DFT results

Bi2RuAlO6 (space group #148) was studied in TM, where its near-Fermi-level density of states (DOS, window half-width ≈ 0.4 eV) equals 0.350 states/eV per atom, its spin polarization around the Fermi energy equals -72.31 % and its highest spin moment of any atom equals 0.717 Bohr magnetons. GaAs (space group I4mm) was studied in r²SCAN, where its basal-plane ρλ equals 8.922 10⁻¹⁶ Ω m² and its ρλ along the c-axis equals 26.19 10⁻¹⁶ Ω m². La4CuIn3 (space group #25) (+0.5% uniaxial strain along [010]) was studied in PET-OMat-S (machine-learned potential), where its average volume per atom equals 31.1 Å3/atom. Ta4W (space group R-3m) (-4.5% uniaxial strain along [11-20], other dimensions held) was studied in HSE06, where its calculated bandgap energy equals 0.00 eV. Within evGW0@r²SCAN, HfZr2S3Se3 (space group P3m1) is found to have a calculated smallest direct gap of 2.273 eV. Within r²SCAN, CuPbAsO4 (space group #2) (-0.75% biaxial strain in the (001) plane) (remark: without LO-TO splitting) is found to have a highest-frequency Γ mode without LO–TO splitting of 826 cm^-1. Hg3MgSe2Te2 (space group #160) was studied in HSE12, where its calculated smallest direct gap equals 0.334 eV and its directionally averaged hole effective mass (harmonic mean) equals 0.103 m0. RbKBaSrBr6 (space group R3) (on the lattice of RbKBaSrI6) was studied in GGA-PBEsol (remark: without LO-TO splitting), where its highest-frequency Γ mode without LO–TO splitting equals 117 cm^-1. Within r²SCAN, IrSnTe (space group #14) is found to have a calculated bandgap energy of 0.17 eV. Within r²SCAN, half-Heusler TiIrAs (space group F-43m) is found to have a compression modulus of 186 GPa. Within HSE06, SrPdAg4 (space group P-6m2) is found to have a near-Fermi-level density of states (DOS, window half-width ≈ 0.2 eV) of 0.268 states/eV per atom. Ga3AlAsSb3 (space group #156) (-1% uniaxial strain along [11-20]) was studied in GGA-PBEsol (remark: without LO-TO splitting), where its highest-frequency Γ mode without LO–TO splitting equals 326 cm^-1. Within r²SCAN, LaCuS2 (space group #156) is found to have a lowest zone-center optical phonon frequency (negative if imaginary) of 50.41 cm^-1, an average ε∞ of 7.553, a polarization-averaged long-wavelength refractive index of 2.748 and an optical anisotropy Δn (ne − no) of -0.014. Within MACE-MPA-0 (machine-learned potential), NaBa2SbO (space group #123) is found to have a compression modulus of 41 GPa. Ag2CdTiTe4 (space group #121) was studied in HSE06, where its ΔHf equals -0.44 eV per atom. Within GGA-PBEsol, Cs2KAlCl6 (space group #225) is found to have a calculated bandgap energy of 4.69 eV. Within HSE06, Cd3Mg3S2Se4 (space group #156) is found to have a calculated bandgap energy of 2.25 eV. SiGeO4 (space group #9) (-0.8% biaxial strain in the (001) plane) was studied in r²SCAN, where its static dielectric constant κ equals 4.4. Experiment gives ZrS2 (P-3m1) a highest zone-centre phonon of 335 cm⁻¹ (Raman at room temperature). zirconium disulphide (space group #227) was studied in HSE06 (remark: without LO-TO splitting), where its highest-frequency Γ mode without LO–TO splitting equals 333 cm^-1. Within GGA-PBEsol, Tl2In3Cl2Br3 (space group Cm) is found to have a ΔHf of -0.79 eV per atom. Sr2MgAs2 (space group #36) was studied in GGA-PBEsol, where its ΔHf equals -1.08 eV per atom. When unstrained MnAlGe (Cu2Sb type, P4/nmm) is measured, the saturation moment per atom is 0.567 μB (spontaneous moment). Within r²SCAN, Cu2Sb-type manganese aluminum germanide (-1% uniaxial strain along [001]) is found to have a net magnetization of 0.78 Bohr magnetons per atom. Cu3Au-type Pt3Sn (+2% biaxial strain in the (001) plane) was studied in HSE06, where its lowest zone-center optical phonon frequency (negative if imaginary) equals 76.84 cm^-1. Y2Pt6B (space group Fm-3m) was studied in r²SCAN+rVV10, where its near-Fermi-level density of states (DOS, window half-width ≈ 0.2 eV) equals 0.622 states/eV per atom. MgPtCuSn (space group #216) was studied in optPBE-vdW, where its lowest zone-center optical phonon frequency (negative if imaginary) equals 71.98 cm^-1. Within r²SCAN, PtPdCoNi (space group Imma) is found to have an average distance from Co to its 12 nearest neighbors of 2.660 Å. Within GGA-PBEsol, NaCa4B3N6 (space group Im-3m) is found to have a directionally averaged hole effective mass (harmonic mean) of 0.765 m0, a Hill shear modulus of 49.29 GPa, a Young's modulus (Voigt–Reuss–Hill average) of 124.9 GPa, a second-order elastic constant C11 of 204.4 GPa and a second-order elastic constant C12 of 31.74 GPa. RhY (space group Pm-3m) (on the lattice of RhIn) was studied in optB88-vdW (remark: doubtful), where its near-Fermi-level density of states (DOS, window half-width ≈ 0.2 eV) equals 0.355 states/eV per atom and its average vF equals 3.998 10⁵ m/s. In the lab, BaRuO3 (R-3m) shows a = 5.747, c = 21.602 Å (9R). 9R-BaRuO3 (space group R-3m) was studied in r²SCAN, where its a equals 5.752 Å, its unit-cell edge length c equals 21.55 Å, its density equals 6.934 g/cm3, its average nearest-neighbour interatomic distance equals 2.166 Å, its shortest center-to-vertex distance in the Ba coordination polyhedron equals 2.876 Å and its maximum first-shell Ba–neighbour separation r_max equals 2.982 Å. Within PET-OMat-S (machine-learned potential), ZnHg2SeTe2 (space group #156) (remark: without LO-TO splitting) is found to have a highest-frequency Γ mode without LO–TO splitting of 172 cm^-1. AgPN2 (space group #122) (at 12 GPa) was studied in r²SCAN, where its dilatation ΔV/V equals -5.230 %. Ca2LaTaO6 (space group #148) was studied in r²SCAN+rVV10, where its average volume per atom equals 14.3 Å3/atom.